Simulation summary

Crystal	Symmetry	System	lab value	Theory	Remark	Result
Sr<sub>4</sub>Zn<sub>2</sub>TaSbO<sub>10</sub>F<sub>2</sub>	No. 8	-	-	r²SCAN	-	formation energy -2.8 eV/atom
Th3Os4Si4	Immm	-	-	r²SCAN	-	formation energy -0.7 eV/atom
KNaLa2V2O8	P4mm	(001) surface	-	r²SCAN	-	surface energy 0.2 J/m2
Co3Ge2O5Cl4	Cm	-	-	r²SCAN+U+rVV10	-	volume 16 Å³/atom
thorium(IV) nitride	No. 166	-	-	r²SCAN	-	net magnetic moment 0.0 μB/atom
BaGd<sub>7</sub>Sc<sub>8</sub>HO<sub>15</sub>	No. 8	-	-	r²SCAN	-	energy above competing phases 157 meV/atom
lead metaborate	No. 40	-	PbB2O4 (phase not stated): density 5.598 g/cm³	r²SCAN	-	density 6.97 g/cm³; energy above competing phases 91 meV/atom; cohesive energy 5.97 eV/atom
Cr<sub>3</sub>MnFe<sub>4</sub>Al<sub>8</sub>Si<sub>8</sub>	No. 35	-	-	r²SCAN	the magnetic order is undecided	net magnetic moment 0.0 μB/atom
Sr<sub>2</sub>Cu<sub>2</sub>MgTiS<sub>6</sub>	No. 14	-	-	HSE06	-	theoretical band gap 1.1 eV
palmierite-type barium orthophosphate	-	-	-	r²SCAN	-	shear modulus 37 GPa; Young's modulus 97 GPa
NiRu<sub>2</sub>Os<sub>7</sub>Cu<sub>6</sub>Zn<sub>2</sub>H<sub>2</sub>	No. 156	-	-	r²SCAN	-	bulk modulus 232 GPa
Pb<sub>2</sub>Ac<sub>2</sub>O<sub>7</sub>	No. 74	-	-	r²SCAN+rVV10	-	volume 16 Å³/atom
CoIrAl2	Fm-3m	-	-	r²SCAN	-	density 10.07 g/cm³; cohesive energy 5.57 eV/atom; states at Fermi level 0.225 per eV per atom
Ba2V2O7	P-1	-	band gap 3.09 eV (powder, UV-visible absorption edge)	HSE06	-	theoretical band gap 5.2 eV
Y<sub>3</sub>CoSi<sub>5</sub>	No. 189	-	-	r²SCAN+rVV10	-	volume 18 Å³/atom
SnSO4	Pnma	-	-	HSEsol	-	net magnetic moment 0.0 μB/atom
Cs<sub>2</sub>RuRh<sub>3</sub>Sb<sub>4</sub>	No. 21	-	-	r²SCAN+rVV10	-	theoretical band gap 0.0 eV
K<sub>8</sub>Sr<sub>8</sub>BiV<sub>7</sub>O<sub>32</sub>	No. 1	window: 500 740	-	r²SCAN	-	strongest infrared line between 500 and 740 cm⁻¹ 661 cm⁻¹; strength of the strongest infrared line between 500 and 740 cm⁻¹ 615 km/mol per formula unit; strength per volume of all the infrared lines between 500 and 740 cm⁻¹ 2.21 km/mol per Å³; share of the strongest infrared line between 500 and 740 cm⁻¹ in the strength of all 2 %; highest vibration at Γ, without the longitudinal shift 909 cm⁻¹
Sr<sub>2</sub>La<sub>5</sub>Th<sub>5</sub>O<sub>18</sub>I<sub>3</sub>	No. 63	-	-	r²SCAN	-	bulk modulus 52 GPa
Ti<sub>3</sub>Re<sub>2</sub>AlB<sub>4</sub>	No. 194	-	-	r²SCAN	-	formation energy -0.6 eV/atom
Pb<sub>2</sub>Mn<sub>3</sub>O<sub>8</sub>	No. 12	-	-	r²SCAN+U	-	formation energy -1.7 eV/atom
CsRuIr<sub>2</sub>As<sub>3</sub>	No. 11	-	-	r²SCAN	-	formation energy -0.3 eV/atom
gasparite-(La) (lanthanum arsenate)	-	-	formation enthalpy -1556.9 kJ/mol (298 K)	r²SCAN	-	formation energy -2.6 eV/atom
InAlO3	C2/m	-	-	HSE06	-	theoretical least direct gap 4.47 eV; theoretical band gap with spin-orbit coupling 4.34 eV; density 5.36 g/cm³; energy above competing phases 33 meV/atom
lanthanum oxyfluoride	No. 62	(100) facet	-	r²SCAN	-	surface energy 0.8 J/m2
GdHS	No. 187	(10-11) facet	-	r²SCAN	-	surface energy 1.1 J/m2
Sc<sub>2</sub>Al<sub>2</sub>C<sub>3</sub>	No. 166	-	-	r²SCAN	-	formation energy -0.6 eV/atom
Nb5WOs2	R-3m	(0001) surface	-	r²SCAN	-	surface energy 3.0 J/m2
lead fluoroiodide	No. 129	-	-	vdW-DF3-opt2	-	density 7.40 g/cm³; energy above competing phases -17 meV/atom
Ta<sub>3</sub>Co<sub>3</sub>Sb<sub>4</sub>	No. 220	-	-	r²SCAN+rVV10	-	formation energy 0.0 eV/atom
Mg<sub>3</sub>Mo<sub>4</sub>N<sub>8</sub>	No. 194	-	-	r²SCAN	-	density 6.14 g/cm³; energy above competing phases 99 meV/atom; cohesive energy 5.24 eV/atom; states at Fermi level 0.29 per eV per atom
AuSi<sub>7</sub>(P<sub>2</sub>O<sub>7</sub>)<sub>8</sub>	No. 2	-	-	HSE06	-	formation energy -2.3 eV/atom